1. zinc-blende AlAs in F-43m: the Wannier-Mott model (on r2SCAN's masses and permittivity) (remark: by the Wannier-Mott model) calculated binding energy of the exciton that the optical gap counts 0.02 eV
2. Na₅Hg₂ in Ibam, No. 72: r²SCAN bulk modulus 15 GPa
3. BiSeS₅ in P1, No. 1: HSE calculated least direct gap 2.02 eV, calculated band gap with spin-orbit coupling 1.75 eV
4. AcSn₅ in Immm, No. 71: r²SCAN volume 30 Å³/atom
5. Ca₂Ti₃O₈ in C2/m, No. 12, ion: H, by: interstitial, directions: 3: r2SCAN (on a learned potential's structures, which DFT didn't relax again where its forces were small, with any size correction from that potential's own relaxations) migration barrier for interstitial H in all three directions 0.937 eV
6. rock-salt PbTe: r2SCAN+rVV10 density 8.10 g/cm³, energy above competing phases -283 meV/atom, cohesive energy 3.27 eV/atom; vs observed: density 8.16 g/cm³ (altaite, 293 K), cohesive energy 465 kJ/mol (heats of formation)
7. TiB₁₂ in Fm3̄m, No. 225, spin polarisation off: r2SCAN+rVV10 density 2.99 g/cm³, cohesive energy 6.30 eV/atom, states at Fermi level 0.132 per eV per atom
8. Sb₁₆Te₃ in R3̄m, No. 166: RPBE (remark: on (0001)) double layer's capacitance in RPBE 12.8 μF/cm², potential of zero charge in RPBE -0.59 V
9. HfSnO₄ in Cmmm, No. 65: r²SCAN density 8.09 g/cm³, energy above competing phases 26 meV/atom, cohesive energy 6.31 eV/atom
10. CsPO₃ in P2₁/c, No. 14: r2SCAN+rVV10 energy of formation -2.5 eV/atom; vs observed: formation enthalpy -1241 kJ/mol (298.15 K, National Bureau of Standards evaluation)
11. δ3-MoN, (303̄1) slab: r2SCAN+rVV10 surface energy 2.9 J/m2
12. LuNi₄B in P6/mmm, No. 191, (112̄2) slab, spin polarisation off: r²SCAN work function 4.2 eV
13. Hf₂Au in I4/mmm, No. 139: r²SCAN density 15.11 g/cm³, energy above competing phases -67 meV/atom, cohesive energy 5.84 eV/atom, states at Fermi level 0.28 per eV per atom
14. NbMnCo₄ in F4̄3m, No. 216, (111) slab: r²SCAN adsorption energy of F by r2SCAN -1.605 eV
15. MnNb₂O₆ in Pbcn, No. 60: r²SCAN net moment 0.0 μB/atom
16. RuAsS in P2₁, No. 4, neutral vacancy on the As sublattice, As-rich chemical potentials: r2SCAN+rVV10 defect formation energy 2.8 eV
17. BaAl2Se4 in Cccm, gap: HSE06, wavelength: 589, thickness: 500: r²SCAN calculated Kane energy of the transition across the least direct gap 0.00 eV
18. MnZn5 in Cmmm: r²SCAN net moment 0.0 μB/atom
19. LuGaO₃ in P6₃cm, No. 185: G0W0 from r2SCAN calculated band gap by G0W0 5.31 eV
20. Y7SbS5 in Cmcm: r2SCAN+rVV10 elongation of the equilibrium shape 1.12, flatness of the equilibrium shape 1.04, share of the equilibrium shape on its main form of face 48 %, mean surface energy of the equilibrium shape 1.01 J/m², formation energy of a 5 nm particle -1.811 eV per atom, sphericity of the equilibrium shape 0.89
21. CdTi₆N₄ in Cmcm, No. 63: GGA-PBEsol bulk modulus 207 GPa
22. La₃Ni₃Al in Cmcm, No. 63, (010) slab, spin polarisation off: r²SCAN work function 2.1 eV
23. BaSn(AsO₄)₂ in C2/m, No. 12: HSE06 with spin-orbit coupling where it matters, over all directions mean electron mass 0.47 m_e
24. ordered Mg₀.₇₅Cd₀.₂₅Se in P4̄3m, No. 215: a fit to the RPA's screening (on r2SCAN's bands) inverse range of the screening 1.15 Å⁻¹